{"formula": "ZrGeO4", "sg": "#141", "xc": "Slack's formula on r2SCAN's elastic constants", "κL (Slack, 300 K) [W/m·K]": 9.9}
{"formula": "NiAsP7", "sg": "C2/m", "xc": "Slack's formula on r2SCAN+rVV10's elastic constants", "κL (Slack, 300 K) [W/m·K]": 8.3}
{"formula": "ordered GeTe0.5Se0.5", "sg": "#160", "xc": "Slack's formula on r2SCAN+rVV10's elastic constants", "κL (Slack, 300 K) [W/m·K]": 4.3, "experimental value": "GeTe0.5Se0.5 (alloy, R3m): thermal conductivity = 1 W/(m K) (300 K, less the electrons' part)"}
{"formula": "Li2AlF5", "sg": "#12", "xc": "Slack's formula on r2SCAN's elastic constants", "κL (Slack, 300 K) [W/m·K]": 5.8}